Simulation summary

Measurements on Y2O3 (C) find a formation enthalpy of -1905.3 kJ/mol (298 K). With DFT-PBEsol, we obtain for Y2O3 (P21/m, No. 11) a formation energy per atom of -3.63 eV atom⁻¹.
Calculations on InBSF4 (F-43m, No. 216) with DFT-PBE (remark: doubtful) yield a lowest optical phonon frequency at Γ (imaginary shown as negative) of -65.05 cm⁻¹.
With MACE-MPA-0 (machine-learned potential), we obtain for Ce2MnN2Cl2 (I4/mmm, No. 139) (+1% axial strain in the [001] direction) a cell volume per atom of 17.4 Å^3/atom.
With TPSS, we obtain for B2 RhAl (Pm-3m, No. 221) a mean Fermi velocity ⟨vF⟩ of 5.866 10⁵ m/s.
Calculations on Sn3Ge4Si3 (Cm, No. 8) ((001) in-plane biaxial strain of -1%) with DFT-r2SCAN yield a density of electronic states g(E) within roughly 0.2 eV on either side of the Fermi level of 0.039 states/eV per atom, a strain energy per atom of 2.296 meV atom⁻¹ and a mean biaxial stress (tension positive) of -1.370 GPa.
Calculations on a sheet of Sb4SSe5 with HSE06@PBE yield an IP of 5.52 eV.
When CaSi2 (P-3m1) is measured, the volume is 22.25 Å³/atom (diffraction). Calculations on 3R-CaSi2 with DFT-PBEsol yield a cell volume per atom of 21.9 Å^3/atom.
Experimentally, BeO (P42/mnm) has a volume of 6.97 Å³/atom (diffraction). Calculations on BeO (P42/mnm) with MACE-MPA-0 (machine-learned potential) yield a cell volume per atom of 7.2 Å^3/atom.
Calculations on PbCdTe2 (P3m1, No. 156) with DFT-r2SCAN yield a mass per unit volume of 5.839 g/cm³, a mean nearest-neighbour (NN) spacing of 2.911 Å, an a-axis lattice constant of 4.631 Å, a unit cell dimension c of 8.802 Å and an avg. 1NN shell distance (Te site) of 2.946 Å.
Calculations on RuCo2Ni2Si10 (I4mm) with DFT-PBE yield a density of electronic states g(E) within roughly 0.4 eV on either side of the Fermi level of 0.289 states/eV per atom.
Calculations on zinc-blende GaSb (F-43m) with DFT (LDA) yield a cell volume per atom of 27.7 Å^3/atom.
With DFT (LDA), we obtain for Lu2Ge2O5 (P-3m1, No. 164) a theoretical band gap of 0.76 eV.
With DFT-PBEsol, we obtain for Mn2ZnAl (P4/mmm) (-1.6% uniaxial strain along [001]) a cell volume per atom of 12.7 Å^3/atom.
Calculations on FeNi2Sn3 (Cmmm, No. 65) with AM05 yield a formation energy per atom of -0.21 eV atom⁻¹.
As measured, unstrained LaNbO4 (monoclinic, C2/c) has a density of 5.906 g/cm³ (powder, X-ray density, XRD unit cell). With DFT-PBEsol, we obtain for t-LaNbO4 ((001) in-plane biaxial strain of +1.5%) an a-axis lattice constant of 5.453 Å, a unit cell dimension c of 11.36 Å, a mass per unit volume of 5.815 g/cm³, a mean nearest-neighbour (NN) spacing of 1.974 Å, a shortest bond length from La to its first coordination sphere of 2.483 Å and a longest La bond length in the first coordination shell of 2.524 Å.
Calculations on MgCuO2 (P3m1, No. 156) with MACE-MPA-0 (machine-learned potential) yield a Hill-averaged shear modulus GH of 28.32 GPa, a Hill-averaged Young's modulus of 78.91 GPa, a C11 of 178.7 GPa, a C12 of 121.6 GPa, a C13 of 94.18 GPa and a C33 of 146.6 GPa.
With DFT-PBEsol, we obtain for MoZrTiN3 (P3m1, No. 156) a cell volume per atom of 10.3 Å^3/atom.
With rVV10, we obtain for Zr3TiS5Se3 (P3m1, No. 156) (remark: doubtful: the gap is so narrow that the bands may be inverted) a hole effective mass (harmonic mean over directions) of 0.186 m0.
With DFT (LDA), we obtain for Ta2Se5 (Cmmm, No. 65) (2 GPa) (remark: doubtful: the average over energy may be far from the value at the Fermi level itself, and can even change the other way) a density of electronic states g(E) within roughly 0.2 eV on either side of the Fermi level of 0.590 states/eV per atom.
Calculations on YMn2SbO6 (R3, No. 146) with PBE+U yield a formation energy per atom of -2.52 eV atom⁻¹.
With LDA+U, we obtain for NiSiBr6 (P4/mmm, No. 123) a density of electronic states g(E) within roughly 0.2 eV on either side of the Fermi level of 0.576 states/eV per atom.
Calculations on InGa6As7 (R3m, No. 160) (2 GPa) with DFT-PBEsol yield a relative volume change of -2.792 %.
Calculations on fcc Cu with DFT-PBE yield a density of electronic states g(E) within roughly 0.2 eV on either side of the Fermi level of 0.307 states/eV per atom and a mean Fermi velocity ⟨vF⟩ of 10.77 10⁵ m/s.
Calculations on CdMg4O5 (I-4m2) with SCAN yield a me* of 0.40 m0.